DFT results

formula & space group & system & theory & remark & result & experiment \\
\hline
MgZn5S4Te2 & Cm & on the lattice of CdZn5S4Te2 & PBEsol & - & lowest zone-centre optic mode frequency (negative when imaginary) 43.42 cm⁻¹ & - \\
VSnS$_4$ & No. 10 & - & HISS & - & highest spin moment of any atom 1.758 μB & - \\
PdSi2P3 & Imm2 & on the lattice of NiSi2P3 & r²SCAN & - & near-Fermi-level density of states (DOS, window half-width ≈ 0.2 eV) 0.120 states/eV per atom; intraband plasma frequency ω$_p$ (isotropic average) 2.286 eV; mean ρ$_0$ × λ over crystal directions 53.57 10⁻¹⁶ Ω m² & - \\
SnMgLi$_2$S$_4$ & No. 10 & - & HISS & - & computed VBM–CBM gap 1.98 eV & - \\
Ga$_2$IrSc & No. 63 & under uniaxial strain of +3% in the [010] direction & r2SCAN+D3(BJ)-ATM & - & cell volume per atom 16.7 Å³/atom & - \\
ordered Sc$_3$Si$_{0.5}$Ge$_{0.5}$C & No. 225 & +1.6% isotropic strain within the (001) plane & HSE06 & - & cell volume per atom 17.7 Å³/atom & - \\
grossite Al$_4$CaO$_7$ & - & - & LDA & - & cell volume per atom 12.1 Å³/atom & volume 12.40 Å³/atom (diffraction) \\
RuCoMn$_2$Y$_2$Ge$_4$ & No. 21 & - & PBEsol & - & near-Fermi-level density of states (DOS, window half-width ≈ 0.2 eV) 0.625 states/eV per atom; spin polarization near the Fermi level -8.20 %; polycrystalline shear modulus in the Voigt-Reuss-Hill approximation 64.91 GPa; Young's modulus E in the Hill approximation 167.4 GPa; highest spin moment of any atom 2.589 μB; polycrystalline Poisson's ratio ν (Hill average) 0.289 & - \\
Ti$_5$Ag & No. 187 & - & PET-MAD-S 1.6 (machine-learned potential) & without LO-TO splitting & highest-frequency Γ mode without LO–TO splitting 253 cm⁻¹ & - \\
ordered Ga$_{0.25}$Al$_{0.75}$N & No. 156 & under uniaxial strain of +0.75% in the [0001] direction & PBEsol+D3 & - & computed smallest direct gap 3.378 eV & Ga0.25Al0.75N (alloy, wurtzite, P63mc): band gap 5.25 eV (film, 300 K, deep-UV photoluminescence) \\
WTi$_3$C$_2$As$_2$ & No. 156 & - & PET-OMat-S (machine-learned potential) & - & cell volume per atom 13.3 Å³/atom & - \\
HfPtRuSb$_{2}$Ti & Cc, no. 9 & +2.4% strain along [010], no Poisson relaxation & r²SCAN & without LO-TO splitting & highest-frequency Γ mode without LO–TO splitting 246 cm⁻¹ & - \\